DFT results

Compound  Space group  Case  Method  Remark  Result  lab value
hexagonal GaPt2Ti  P63/mmc, No. 194  -  SevenNet-l3i5 (machine-learned potential)  -  mean atomic volume 16.4 Å3/atom  -
trigonal V2NbTa2N5  P3m1, No. 156  -  TM  -  mean density of states in a window of roughly ±0.2 eV centred on EF 0.072 states/eV per atom  -
Pt2AgB  R3m  -  r2SCAN+SOC  doubtful: it includes the strain energy of another functional's geometry  ΔEf -0.08 eV atom⁻¹  -
tetragonal TiCu4Te4  I-42m, No. 121  -  TASK  -  effective mass of electrons 0.78 m_0  -
Mg2CdZnO4  Pmmm  -  vdW-DF-cx  -  mean atomic volume 10.8 Å3/atom  -
LiHfIrGe  F-43m  -  PET-MAD-S 1.6+D3(BJ) (machine-learned potential)  -  longitudinal sound velocity vl (polycrystalline) 4.352 km s⁻¹; aggregate shear-wave velocity VS 2.150 km s⁻¹; Debye characteristic temperature from elastic data 291.3 K  -
monoclinic ordered Sc0.375In0.375Al0.25N  P2/m, No. 10  -  DFT (LDA)  doubtful: it includes the strain energy of another functional's geometry  ΔEf -1.16 eV atom⁻¹  -
CsCl-type InRh  -  +1.6% isotropic strain within the (110) plane  OFR2  -  mean atomic volume 16.5 Å3/atom  unstrained InRh (Pm-3m): volume = 16.32 Å³/atom (diffraction)
triclinic InSrF5  P-1, No. 2  -  PET-MAD-S 1.6 (machine-learned potential)  -  mean atomic volume 15.7 Å3/atom  -
monoclinic ordered K0.5Li0.5TlO  Cm, No. 8  -  DFT-HSE06  -  computed electronic band gap 2.07 eV  -
V3Si  P4/mmm  -  DFT-HSE06  -  mean density of states in a window of roughly ±0.2 eV centred on EF 0.540 states/eV per atom; Fermi-surface average of vF 3.132 10⁵ m/s  -
rhombohedral ordered CdSe0.8Te0.2  R-3m, No. 166  -  HISS  -  computed electronic band gap 0.00 eV  CdSe0.8Te0.2 (alloy, P63mc): band gap = 1.56 eV (film, optical absorption)
tetragonal AuLa2Sr  P4mm, No. 99  -  PET-OMat-S (machine-learned potential)  -  Hill-averaged shear modulus GH 15.42 GPa; modulus of elasticity (Hill average) 38.31 GPa; elastic constant C11 49.93 GPa; elastic constant C12 12.37 GPa; elastic constant C13 15.99 GPa; elastic constant C33 36.03 GPa  -
CsAg2Br3  Immm  on the lattice of CsAg2Cl3  DFT-PBEsol  without LO-TO splitting  top zone-centre optical mode 199 cm-1  -
trigonal GaSrPO  P3m1, No. 156  -  DFT-PBEsol  without LO-TO splitting  top zone-centre optical mode 552 cm-1  -
tetragonal PbCd4S5  I4/mmm, No. 139  -  DFT-r2SCAN  -  wavenumber of the lowest-lying optical phonon at the Brillouin zone centre (negative if imaginary) 36.75 cm-1  -